We ran EAM (force field) on a (010)-oriented Pt3Au2Ag surface (#38) (8.3 Å thick film) and found that its γ_surf is 1.66 J/m². We ran GGA-PBEsol on a neutral O interstitial in hcp Al (P63/mmc) (36-atom cell, from the pure elements) and found that its ΔE_f is -3.49 eV. When zinc-blende CdTe (#216) is calculated with PBE0@PBE, the calculated E_g is 2.18 eV. In experiments on it, the band gap is 1.44 eV. We ran GGA-PBEsol on Cd2PCl (#156) and found that its calculated E_g is 0.00 eV. When an antimony-on-silicon substitution in C11b MoSi2 (sublattice concentration 1/18) is calculated with GGA-PBE, the a is 3.248 angstrom, the lattice parameter c is 7.942 angstrom, the doped-site bond distance d_avg, averaged over the 10 nearest neighbours is 2.715 angstrom and the change in average atomic volume is 2.803 %. We ran GGA-PBEsol on a (110)-oriented MnCoPdNi surface (#25) (6.4 Å thick film) and found that its γ_surf is 1.95 J/m². When CdZnTiSe4 (I-4) (under -3% of biaxial strain in the (001) plane) is calculated with GGA-PBEsol, the calculated max. energy gap near E_F is 0.589 eV and the calculated occupied-unoccupied gap is 0.589 eV. We ran PET-OMat-S (machine-learned potential) on Ga3N2As (I-4m2) and found that its average volume per atom is 15.1 Å3/atom. When a free-standing 2D crystal of GeSb2Se2Te2 (#160) (layer number N = 1) is calculated with LDA (remark: doubtful), the ionization potential (IP) is 4.62 eV. We ran GGA-PBEsol on the (11-20) surface of In5As4Sb (R3m) (6.6 Å film) and found that its ionization potential (IP) is 4.86 eV. When a (110)-oriented ZrTiN2 surface (#123) (6.7 Å thick film) is calculated with GGA-PBE, the γ_surf is 1.23 J/m². We ran r²SCAN on SrGaSiH (#156) and found that its calculated E_g is 0.69 eV. When HfZr3O8 (#1) is calculated with GGA-PBEsol, the average electron effective mass is 2.35 mₑ. When a neutral zinc vacancy (site 1 of 4) in MgZn4Te5 (#8) (relative to the pure elements, supercell of 30 atoms) is calculated with PET-OMat-S (machine-learned potential), the ΔE_f is 2.20 eV. When a neutral barium vacancy in Ba2TiSnO6 (#38) (calculated in a cell of 30 atoms) is calculated with GGA-PBE (remark: doubtful: the moment doesn't fit the electron count, so bands are partly filled on this k-mesh), the total spin moment m_s of the cell is 1.812 μ_B and the largest local spin magnetic moment μ_spin is 0.099 μ_B. When BaCa3Zn2N4 (#38) is calculated with MACE-MPA-0 (machine-learned potential), the average volume per atom is 18.3 Å3/atom.